DFT results

## cubic SrF2 (space group Fm-3m), -0.75% biaxial strain in the (110) plane
HSE06@PBE results
calculated bandgap: 9.16 eV

## BN (space group P-6m2, no. 187), -3% (0001) biaxial strain
HSE03 results
calculated bandgap: 5.60 eV
experiment: unstrained BN (P-6m2): optical gap 6.04 eV (deep-UV cryogenic micro-photoluminescence of the exciton)

## brucite MgH2O2
GW (G0W0@PBE) results
calculated bandgap: 7.62 eV

## Ca2TeS (space group P4/mmm)
LDA results
calculated bandgap: 1.59 eV